| formula | space group | system | theory | remark | result | experimental value |
|---|---|---|---|---|---|---|
| MnAs | Pnma | (001) surface, 8.9 Å film | PBEsol | - | surface energy γ 1.65 J/m² | - |
| tetragonal Al3Sn | No. 139 | (1 0 0) slab, 10.6 Å thick | PBEsol | - | WF 4.19 eV | - |
| trigonal ordered InSe0.5S0.5 | No. 156 | isolated sheet, N = 3 layers | GLLB-SC | - | hole effective mass m_h* harmonically averaged over directions 2.524 m₀ | - |
| cubic ordered LiZnSb0.25P0.75 | No. 215 | - | PBEsol | - | hole effective mass m_h* harmonically averaged over directions 0.163 m₀; G_VRH 45.40 GPa; polycrystalline Young's modulus (Hill) 109.5 GPa; Γ-point frequency of the computational cell's topmost phonon branch 400.9 cm⁻¹; mixing energy relative to LiZnP and LiZnSb in the F-43m structure 34.36 meV atom⁻¹; ν_H 0.206 | - |
| Ca2WN2 | C2/m | - | PBE | - | lattice constant a 11.02 angstrom; lattice parameter b 5.159 angstrom; unit-cell edge length c 6.599 angstrom; ρ 5.798 g cm⁻³; avg. NN distance r_NN 2.123 angstrom; β (conventional cell) 116.9 deg | - |
| rhombohedral Cu6Zn | No. 166 | (11-20) slab, 6.4 Å thick | PBEsol | - | avg. NN distance r_NN 2.456 angstrom; film thickness (nucleus to nucleus) 5.487 angstrom; smallest interatomic separation 2.424 angstrom | - |
| demicheleite-(Br) (BiSBr) | Pnma | - | r2SCAN+D3(BJ) | - | lattice constant a 8.232 angstrom; lattice parameter b 4.060 angstrom; unit-cell edge length c 9.855 angstrom | a = 8.02, b = 4.01, c = 9.7 Å (diffraction, on the paper's own axes) |
| Al | Fm-3m | (110) surface, 8.5 Å film | PBE | doubtful | density of states N(E) averaged over approximately E_F ± 0.2 eV 0.577 states/eV per atom | - |